Calculated properties

Formula & Symmetry & System & Theory & Remark & Result & experiment \\
\hline
CdTe & - & (110) surface plane, film thickness 4.6 Å & HSE06@PBE & - & ionisation energy 5.78 eV & ionisation energy 5.78 eV ((110) face, photothreshold) \\
wurtzite ZnS & P6$_{3}$mc & (10$\bar{1}$0) surface plane, film thickness 6.7 Å & PBEsol+D3(BJ) & - & computed lowest direct band-gap energy E$_{dir}$ 2.289 eV & bulk ZnS (2H, P63mc): band gap 3.91 eV (2 K, gap at Gamma) \\
ZnSe & - & film with its surfaces parallel to the (110) planes, roughly 12 angstroms thick & PBE+D3 & - & ionisation energy 5.64 eV & - \\
W$_{2}$S$_{3}$Se & Pmn2$_{1}$ & 2D sheet, 2-layer stack & rev-vdW-DF2 & doubtful & ionisation energy 4.98 eV & - \\
As$_{2}$Te$_{3}$ & - & selenium dopant on an arsenic site (Se$_{As}$) (6-fold site) in a sheet, 1/12 substitution & DFT-PBEsol & - & electron work function 4.14 eV & - \\
Ni$_{9}$PtFe$_{2}$ & P4/mmm & - & DFT-PBE & - & average DOS within approximately ±0.4 eV of the Fermi level 1.092 states/eV per atom; electron spin polarization in an energy window around E$_{F}$ -54.36 %; maximum local spin moment 2.894 μB & - \\
SiSn & Pmm2 & (100) surface, 14.9 Å film, hydrogen-capped & DFT-PBE & - & E$_{vac}$ − E$_{CBM}$ 3.79 eV & - \\
stishovite (SiO$_{2}$) & - & - & hybrid DFT (HSE06) & - & computed lowest direct band-gap energy E$_{dir}$ 7.623 eV & optical gap 8.75 eV (single crystal, 290 K, optical absorption threshold) \\
HfSiC$_{2}$ & P3m1 & nitrogen dopant on a carbon site (N$_{C}$) (next to 4 Si), dopant: N, 25% & DFT-PBE & doubtful: the cell isn't fully relaxed & total spin moment per cell 0.438 μB; maximum local spin moment 0.057 μB & - \\
Al$_{10}$MoW & P312 & zinc dopant on an aluminum site (Zn$_{Al}$) (site 4 of 5), 1/30 substitution & DFT-PBE & - & average DOS within approximately ±0.4 eV of the Fermi level 0.215 states/eV per atom & - \\
AlBAs$_{2}$ & C2/m & (110) surface plane, film thickness 10.5 Å & DFT-PBE & - & surface energy σ 0.90 J/m2 & - \\
Mo$_{2}$CrVN$_{4}$ & P$\bar{3}$m1 & - & DFT-PBE & doubtful & volume 9.3 Å³ per atom & - \\
AlIn$_{2}$Sc$_{4}$N$_{7}$ & R3m & neutral indium-on-scandium antisite (In$_{Sc}$) (site 2 of 4), 42 atoms/cell & DFT-PBE & - & computed largest energy gap near the Fermi level 1.185 eV; computed HOMO-LUMO energy gap ΔE$_{HL}$ 1.185 eV & - \\
B27 TiSi & - & (100) surface plane, film thickness 9.7 Å & DFT-PBEsol & - & surface energy σ 2.60 J/m2 & - \\
HfZrSi$_{2}$ & P2$_{1}$/m & gallium dopant on a silicon site (Ga$_{Si}$) (next to 3 Hf, 2 Si and 4 Zr), 1/16 substitution & DFT (r2SCAN) & doubtful: it includes the strain energy of another functional's geometry & substitutional energy 0.36 eV & - \\
GaN & - & - & HSE06@PBE & - & computed electronic band gap 3.21 eV & band gap 3.3 eV (wurtzite) \\